First-principles data

Crystal, Symmetry, Case, Theory, Remark, Result, measured
orthorhombic MnCoSi, Pnma, -1% uniaxial strain along [010], TM, -, net magnetic moment μ 1.23 Bohr magnetons per atom, -
FeCoPd, Pnma, -, DFT-PBEsol, -, V/N 12.3 Å³ per atom, -
alpha-lithium nitride, -, +2.4% biaxial strain in the (0001) plane, DFT-PBEsol, doubtful, static dielectric constant κ 12.0, "unstrained Li3N (P6/mmm): static permittivity 10.5 (in the basal plane, infrared reflectivity)"
lanthanum gallate (LaGaO3), Imma, -, DFT-r2SCAN, -, incompressibility 185 GPa, LaGaO3 (Pnma): bulk modulus 172 GPa (isothermal equation of state from diffraction to 2.2 GPa)
AuMnO2, R-3m, -, BLYP, -, V/N 13.4 Å³ per atom, -
Pd9InPb2, P-3m1, -, DFT-PBEsol, -, average DOS within approximately ±0.4 eV of the Fermi level 0.656 states/eV per atom, -
B11 TiAu, P4/nmm, -2% biaxial strain in the (001) plane, PBEsol+DMFT, -, maximum long-time d-shell magnetic moment in the paramagnetic phase 0.087 μ_B; instantaneous d-shell moment (maximum over sites) 1.653 μ_B; quasi-particle mass in units of the bare band mass 1.136, -
V2Fe, I4/mmm, on the lattice of V2Ru, DFT-r2SCAN, doubtful, average nearest-neighbor distance 2.563 Å; mean Fe-site bond distance (CN = 8) 2.563 Å, -
hafnia (HfO2), Pmn21, +2.25% shear strain between [100] and [010], TASK, -, m_e* 1.11 m0, -
TiWMoCo, Imm2, on the lattice of TiNbMoCo, PET-OMat-S (machine-learned potential), -, arithmetic mean of the Voigt and Reuss shear moduli 56.99 GPa; E_VRH 153.7 GPa; VRH Poisson's ratio 0.348; isotropic aggregate V_P 4.832 km s⁻¹; isotropic aggregate V_S 2.332 km s⁻¹; Debye temperature from elastic constants 314.3 K, -
Ba2SnAs2, Immm, -, MACE-MPA-0 (machine-learned potential), -, ΔE_f -0.83 eV atom⁻¹, -
W2CrSe4Te2, P3m1, "+1.5% biaxial strain in the (0001) plane, other dimensions held", GW (G0W0@PBE), -, calculated band gap 0.63 eV, -
Fe5Al3, Im-3m, +2% biaxial strain in the (001) plane, PBEsol+SOC, -, net magnetic moment μ 0.57 Bohr magnetons per atom, -
MoRuCo, Amm2, -1% biaxial strain in the (001) plane, DFT-r2SCAN, -, calculated band gap 0.00 eV, -
Eu3ScPt4, P4/mmm, -, PET-OMat-S (machine-learned potential), -, V/N 21.8 Å³ per atom, -
NbCu2, Immm, -, DFT-PBEsol, -, V/N 13.5 Å³ per atom, -
tetrataenite (NiFe), -, -, DFT-r2SCAN, -, average DOS within approximately ±0.2 eV of the Fermi level 0.552 states/eV per atom; average v_F 5.738 10⁵ m/s; degree of spin polarisation around E_F -55.65 %; maximum local spin moment 3.033 μ_B, "NiFe (alloy, Fm-3m): ordered moment 2.6 μB (for Fe, neutron diffuse scattering)"
Ir7Pt, Fmm2, -, PET-OMat-S (machine-learned potential), -, incompressibility 321 GPa, -
Zn2NiO3, P-3m1, -, SevenNet-l3i5 (machine-learned potential), -, frequency of the lowest Γ-point optical mode (negative values denote imaginary frequencies) 92.65 1/cm, -
TiAgCo2, P4/mmm, -, PBEsol+DMFT, -, maximum long-time d-shell magnetic moment in the paramagnetic phase 0.418 μ_B; instantaneous d-shell moment (maximum over sites) 1.632 μ_B; quasi-particle mass in units of the bare band mass 1.806, -
copper germanium telluride (Cu2GeTe3), Imm2, -, DFT-PBEsol, -, V/N 26.2 Å³ per atom, -
ScBiO4, Cmmm, +0.5% biaxial strain in the (010) plane, MN12-SX, -, photon energy at which the absorption coefficient reaches 10 μm⁻¹ 3.401 eV; reflectance at 589 nm 14.92 %; 589 nm refractive index 2.259; extinction coefficient at 589 nm 0.001; 193 nm refractive index 2.197; extinction coefficient at 193 nm 0.517, -
Ga4N2PAs, P3m1, P3m1 order with 10% unlike pairs, DFT-PBEsol, -, average DOS within approximately ±0.4 eV of the Fermi level 0.084 states/eV per atom; energy difference ΔE with respect to the P3m1 arrangement having 40% dissimilar-atom pairs -19.79 meV atom⁻¹, -
Sn2GePb, I-42d, -, PBEsol+D3(BJ), doubtful: it includes the strain energy of another functional's geometry, ΔE_f 0.15 eV atom⁻¹, -
GaSbO4, P1, -, DFT-PBEsol, -, ΔE_f -1.56 eV atom⁻¹, -
LaAgTiO4, P4/nmm, at 9 GPa, DFT-r2SCAN, -, V/N 12.6 Å³ per atom, LaAgTiO4 (P4/nmm) at ambient pressure: volume 13.31 Å³/atom (diffraction)
NiTaF6, P4/mmm, P4/mmm order with 67% unlike pairs, DFT-PBEsol, -, average DOS within approximately ±0.4 eV of the Fermi level 0.521 states/eV per atom; degree of spin polarisation around E_F -45.46 %; maximum local spin moment 1.457 μ_B; total energy with respect to the Fm-3m-ordered phase 118.6 meV atom⁻¹, -
Cd3SbBr3, Pm, -, MACE-MPA-0+D3(BJ) (machine-learned potential), -, V/N 34.6 Å³ per atom, -
TaCoNiGa, P42/mmc, -, PBEsol+DMFT, -, maximum long-time d-shell magnetic moment in the paramagnetic phase 0.406 μ_B; instantaneous d-shell moment (maximum over sites) 1.452 μ_B; quasi-particle mass in units of the bare band mass 1.545, -
SrNiSi2, Cmcm, -, DFT-PBEsol, -, average DOS within approximately ±0.2 eV of the Fermi level 0.468 states/eV per atom, -
NiPtAg4Cu10, Pm, -, DFT-r2SCAN, -, minimum first-shell coordination distance d_min of Ag 2.653 Å; longest Ag bond length in the first coordination shell 2.892 Å, -
CdMoF6, R-3, -, DFT-r2SCAN, -, net magnetic moment μ 0.25 Bohr magnetons per atom, -